{"formula": "RbCu₄S₃", "sg": "No. 123", "case": "Cuᵢ⁰, calculated in a cell of 32 atoms", "xc": "DFT (LDA)", "remark": "doubtful", "DOS within ~0.4 eV of E_F [states/eV per atom]": 0.355}
{"formula": "PtSTe", "sg": "No. 156", "xc": "DFT-PBE", "DOS within ~0.4 eV of E_F [states/eV per atom]": 0.279}
{"formula": "Cs₂Pb₂I₃ClBr₂", "sg": "No. 69", "xc": "DFT-PBEsol", "CBM effective mass [m_e]": 0.16}
{"formula": "Ga₂InAsSb₂ (100)", "sg": "No. 119", "case": "11.0 Å thick film", "xc": "DFT-PBEsol", "vacuum work function [eV]": 4.46}
{"formula": "4H-SiC", "sg": "P63mc", "case": "N substituting for C (site 1 of 2), under -1.5% of biaxial strain in the (0001) plane, 6.25% N", "xc": "DFT-PBE", "a [Å]": 3.047, "length of lattice vector c [Å]": 10.16, "mean dopant–neighbour distance over the 4 closest atoms [Å]": 1.918, "relative change in volume per atom [%]": -0.258}
{"formula": "SnSi4C2Ge3", "sg": "Cm", "case": "(010) surface, 5.5 Å film", "xc": "PET-OMAD-S (machine-learned potential)", "surface energy per unit area [J m⁻²]": 1.22}
{"formula": "Sn2S3Se", "sg": "Cm", "case": "sheet, 1 layer", "xc": "PBE+D3(BJ)", "remark": "doubtful", "E_vac − E_VBM [eV]": 6.21}
{"formula": "L12-ordered CuAu₃", "experiment": "CuAu3 (phase not stated): formation enthalpy = -16.1 kJ/mol (298 K)", "xc": "DFT-PBE", "remark": "doubtful: it includes the strain energy of another functional's geometry", "enthalpy of formation [eV/atom]": 0.02}
{"formula": "In2Ga2AlAs5", "sg": "Imm2", "case": "(100) surface, 4.1 Å film", "xc": "DFT-PBE", "remark": "doubtful: it includes the strain energy of another functional's geometry", "surface energy per unit area [J m⁻²]": 0.42}
{"formula": "thortveitite-type indium disilicate", "experiment": "volume = 11.89 Å³/atom (300 K, diffraction)", "xc": "SevenNet-l3i5 (machine-learned potential)", "cell volume per atom [Å^3/atom]": 12.4}
{"formula": "ScTaGa2As2", "sg": "F222", "xc": "PBE+rVV10L", "remark": "doubtful: it includes the strain energy of another functional's geometry", "enthalpy of formation [eV/atom]": -0.42}
{"formula": "hcp Cd", "sg": "P63/mmc", "case": "(0001) surface, 13.2 Å film", "experiment": "Cd (phase not stated): mean surface energy = 0.675 J/m² (563 to 573 K)", "xc": "PW91", "remark": "doubtful: it includes the strain energy of another functional's geometry", "surface energy per unit area [J m⁻²]": 0.12}
{"formula": "hafnium disulfide (HfS₂)", "sg": "No. 122", "case": "Al_Hf, 25% Al-doped", "experiment": "undoped HfS2 (P-3m1): band gap = 2.02 eV (300 K, transmittance and thermoreflectance)", "xc": "HSE06@PBE", "computed maximum gap around the Fermi energy [eV]": 1.935, "computed occupied-unoccupied gap [eV]": 1.496, "total spin moment per cell [μB]": 1, "maximum site-projected spin moment [μB]": 0.242}
{"formula": "TaWMoN₃", "sg": "No. 146", "xc": "MS2", "DOS within ~0.4 eV of E_F [states/eV per atom]": 0.473}
{"formula": "GeSi₂C₂Sn", "sg": "No. 119", "case": "Cᵢ⁰, 54-atom simulation cell, with respect to the elemental phases", "xc": "DFT-r2SCAN", "E_form [eV]": 2.55}
{"formula": "SnGeSi (100)", "sg": "No. 46", "case": "8.2 Å thick hydrogen-passivated film", "xc": "DFT-r2SCAN", "EA [eV]": 3.49}
{"formula": "chalcopyrite BeSiAs₂", "xc": "DFT-PBEsol", "cell volume per atom [Å^3/atom]": 18.8}
{"formula": "FeSi-type RuSi", "sg": "P213", "case": "(001) surface, 4.7 Å film", "xc": "DFT-PBE", "surface energy per unit area [J m⁻²]": 1.99}
{"formula": "Fe₄Ni", "sg": "No. 69", "xc": "EAM (force field)", "softest optical mode frequency at q = 0 (negative if unstable) [cm-1]": 27.88}
{"formula": "Ga₃AlN₃P", "sg": "No. 156", "case": "V_N⁰ (site 3 of 3), 32-atom simulation cell, with respect to the elemental phases", "xc": "SevenNet-l3i5 (machine-learned potential)", "E_form [eV]": 2.85}
{"formula": "Mg₂ZnO₃", "sg": "No. 164", "case": "In_Mg (site 3 of 3), 1 in every 16 substituted", "xc": "DFT-r2SCAN", "remark": "doubtful", "substitutional energy [eV]": 5.19}
{"formula": "WMoO4", "sg": "Cmmm", "xc": "DFT-PBEsol", "DOS within ~0.2 eV of E_F [states/eV per atom]": 0.290}
{"formula": "B3N2P", "sg": "Cm", "xc": "HSE06@PBE", "computed maximum gap around the Fermi energy [eV]": 1.940, "computed occupied-unoccupied gap [eV]": 1.940}
{"formula": "Mo₃VS₇Se", "sg": "No. 156", "case": "Cr_Mo (site 3 of 3), 11.1% Cr-doped", "xc": "rev-vdW-DF2", "DOS within ~0.4 eV of E_F [states/eV per atom]": 0.189, "spin polarization near the Fermi level [%]": -14.16, "total spin moment per cell [μB]": 2.078, "maximum site-projected spin moment [μB]": 0.646}